SrS3 (strontium trisulfide) (space group P-42_1m)
functional: PBEsol
V/N: 21.4 Å³ per atom

Eu2ZnH6 (space group P-3m1)
functional: MACE-MPA-0 (machine-learned potential)
V/N: 10.6 Å³ per atom

C12H8AgN5O3 (space group C2), at p = 4 GPa
functional: HSE06+D3(BJ)
V/N: 9.2 Å³ per atom
experiment: C12H8AgN5O3 (C2) at ambient pressure: volume 11.46 Å³/atom (293 K, diffraction)

Ge5Si7C4 (space group Pm), +1% uniaxial strain along [001]
functional: PBEsol
V/N: 15.5 Å³ per atom

Cu2Cr3VS8 (space group R-3m)
functional: SevenNet-0 (machine-learned potential)
V/N: 17.1 Å³ per atom

PtNi2In4 (space group R-3m), uniaxial strain ∥ [0001]: +1.5%
functional: MACE-MPA-0 (machine-learned potential)
V/N: 20.1 Å³ per atom

C2H6N4Se2 (space group P2_1/c)
functional: PET-MAD-S 1.6+D3(BJ) (machine-learned potential)
V/N: 11.0 Å³ per atom

ordered NaBa0.5Sr0.5BO3 (space group Cm), biaxial ε∥ = -1%, (100) plane
functional: PET-OMAD-S (machine-learned potential)
V/N: 12.6 Å³ per atom

SnC9Si2 (space group P-4m2), uniaxial strain ∥ [110]: +1.2%
functional: r2SCAN
V/N: 8.7 Å³ per atom

Sn2Sc2Te5 (space group P-3m1)
functional: rev-vdW-DF2
V/N: 31.1 Å³ per atom

BaTiP2 (space group R-3m)
functional: PBEsol
V/N: 21.7 Å³ per atom

brownmillerite-type Sr2In2O5
functional: HSE06
V/N: 15.6 Å³ per atom
experiment: volume 15.46 Å³/atom (diffraction)

VW3S4Te4 (space group P3m1)
functional: r2SCAN+rVV10
V/N: 21.5 Å³ per atom

Rb4BeAsP (space group P1)
functional: PBEsol
V/N: 36.1 Å³ per atom

Sc6RuSe2 (space group P-62m), at p = 6 GPa
functional: PET-OMat-S (machine-learned potential)
V/N: 18.9 Å³ per atom

ZnAl2S2TeSe (space group P1)
functional: r2SCAN
V/N: 24.2 Å³ per atom

C2I4O2Pt2 (space group C2/c)
functional: rev-vdW-DF2
V/N: 28.7 Å³ per atom

NiAg7 (space group Fm-3m)
functional: HISS
V/N: 16.8 Å³ per atom

Pt2Ag3 (space group I4/mmm)
functional: EAM (force field)
V/N: 15.7 Å³ per atom

NbSn2 (space group P6_422)
functional: PBEsol
V/N: 20.2 Å³ per atom
experiment: NbSn2 (Fddd): volume 22.12 Å³/atom (diffraction)

CaLa2SiO6 (space group R-3)
functional: HSE06
V/N: 12.3 Å³ per atom

KLiZn3O4 (space group Cm)
functional: HSE06
V/N: 12.5 Å³ per atom

GaAl3BAs5 (space group R3m), R3m ordering, 29% unlike pairs
functional: HSE06
V/N: 21.1 Å³ per atom

In2CN2O2 (space group P6_3/mmc)
functional: r2SCAN
V/N: 12.5 Å³ per atom

FrK2NbO4 (space group I-42m)
functional: PET-MAD-S 1.6 (machine-learned potential)
V/N: 22.2 Å³ per atom

VMnFeAl (space group F-43m)
functional: MS-PBEl
remark: doubtful
V/N: 11.8 Å³ per atom

Y2Mn3CoPb4 (space group P-4m2)
functional: r2SCAN
remark: not the ground state; doubtful: two programs disagree under PBEsol
V/N: 23.3 Å³ per atom

ordered Cd0.5Zn0.5GeAs2 (space group I-4), uniaxial strain ∥ [001]: +0.8%
functional: HSE06
V/N: 24.1 Å³ per atom

Pb3S2Te (space group P-3m1), P-3m1 ordering, 17% unlike pairs
functional: r2SCAN
V/N: 29.2 Å³ per atom

Ru3Co2Al5 (space group R-3m), at p = 12 GPa
functional: PBEsol
V/N: 11.9 Å³ per atom

Na4HgP2 (space group R-3m), uniaxial strain ∥ [0001]: +1.5%
functional: PBEsol
V/N: 26.1 Å³ per atom
experiment: unstrained Na4HgP2 (R-3m): volume 26.32 Å³/atom (diffraction)

MgPt4PdSb (space group P4/mmm)
functional: r2SCAN
V/N: 16.9 Å³ per atom